First-principles data

Calculations on BiO2 [P4_2/mnm] (initial structure: rutile) with PBEsol yield a volume of 15.4 Å³ per atom. When BiO2 (P21/m) is measured, the volume is 23.80 Å³/atom (298 K, diffraction).

Calculations on ordered Ti2Al0.5Ga0.5 [Cmmm] with PET-OMat-S (machine-learned potential) yield a volume of 16.6 Å³ per atom.

With Stillinger-Weber (force field), we obtain for ordered HgS0.25Te0.75 [P-43m] (-1.5% (001) biaxial strain) a volume of 31.0 Å³ per atom.

Calculations on zinc-blende CdSe [F-43m] (+1.6% (110) biaxial strain) with bond-order (force field) yield a volume of 28.1 Å³ per atom. Experiment gives unstrained CdSe (P63mc) a volume of 28.05 Å³/atom (diffraction).

Calculations on MoRu6Co3 [P3m1] (+1% (10-10) biaxial strain) with PBEsol yield a volume of 12.9 Å³ per atom.

With rVV10, we obtain for C4H8N12S6 [P2_1/c] a volume of 12.5 Å³ per atom.

Calculations on Hg2TlAlCl4 [Cm] with PET-OMat-S (machine-learned potential) (remark: doubtful: it relaxed to a cell whose proportions differ from the given one's by over 8%) yield a volume of 38.1 Å³ per atom.

With LDA, we obtain for NbVS2Se2 [P-3m1] (remark: doubtful) a volume of 17.9 Å³ per atom.

With MACE-MPA-0 (machine-learned potential), we obtain for Sr8RuRhO12 [R-3] a volume of 15.2 Å³ per atom.

With r2SCAN+D3(BJ), we obtain for NbSn2SSe5 [P3m1] (at 6 gigapascals) a volume of 21.5 Å³ per atom.

Calculations on gamma-Cu3Sn [Fm-3m] (at 4 gigapascals) with r2SCAN yield a volume of 13.7 Å³ per atom. In experiments on Cu3Sn (Cmcm) at ambient pressure, the volume is 14.29 Å³/atom (293 K, diffraction).

Calculations on BiVCl6 [R-3] (uniaxial strain ∥ [0001]: -1%) with BEEF-vdW yield a volume of 26.4 Å³ per atom.

Calculations on Eu3Rh8B6 [Fmmm] with PBE+U yield a volume of 14.1 Å³ per atom. When it is measured, the volume is 13.71 Å³/atom (diffraction).

Calculations on Zn2AgS4 [Fd-3m] with SevenNet-0 (machine-learned potential) yield a volume of 19.9 Å³ per atom.

With rev-vdW-DF2, we obtain for AgGaP2Se6 [P-31c] a volume of 23.6 Å³ per atom. In the lab, it shows a volume of 23.44 Å³/atom (diffraction).

With PET-OMat-S (machine-learned potential), we obtain for TaZr2C2 [P6_3/mmc] a volume of 14.9 Å³ per atom.

Calculations on Ta4Mo3Ir [Pmmm] (+2.4% (001) biaxial strain) with r2SCAN yield a volume of 16.9 Å³ per atom.

Calculations on CsNiRhCl6 [P-31m] with PBEsol yield a volume of 28.1 Å³ per atom.

Calculations on BaCu2Bi4 [Cmmm] with rev-vdW-DF2 yield a volume of 28.2 Å³ per atom.

Calculations on Gd2CN2O2 [P-3m1] with r2SCAN yield a volume of 14.5 Å³ per atom.

With r2SCAN, we obtain for PoCl2 [Fm-3m] a volume of 28.9 Å³ per atom. As measured, PoCl2 (Pmmm) has a volume of 23.77 Å³/atom (diffraction).

Calculations on PtZnPb2O6 [R3] with PBEsol yield a volume of 12.7 Å³ per atom.

With PBEsol, we obtain for YFeIn [C2/m] (at 6 gigapascals) a volume of 19.1 Å³ per atom.

Calculations on NaMoIn2F6 [Fm-3m] with MS1 yield a volume of 16.3 Å³ per atom.

Calculations on CrIr3Ru2 [Amm2] with r2SCAN yield a volume of 13.6 Å³ per atom.

With PBEsol, we obtain for DyCu2Si2 [I4/mmm] (+1% uniaxial strain along [001]) a volume of 15.4 Å³ per atom.

Calculations on Nb3In [P63/mmc] with r2SCAN yield a volume of 18.9 Å³ per atom. In experiments on Nb3In (Pm-3n), the volume is 18.64 Å³/atom (diffraction).

With HSE06, we obtain for CoNi3Sn2 [P-3m1] a volume of 13.4 Å³ per atom.

With PET-OMat-S (machine-learned potential), we obtain for NbV2C [Cmcm] a volume of 12.0 Å³ per atom.

Calculations on ordered Sn0.5Ge0.5GaP2 [Fmm2] with rMS-RPBEl yield a volume of 21.7 Å³ per atom.

With PET-MAD-S 1.6+D3(BJ) (machine-learned potential), we obtain for HfS3 [P2_1/m] a volume of 20.3 Å³ per atom.

Calculations on Na4GaI5 [C2/m] with LDA yield a volume of 31.3 Å³ per atom.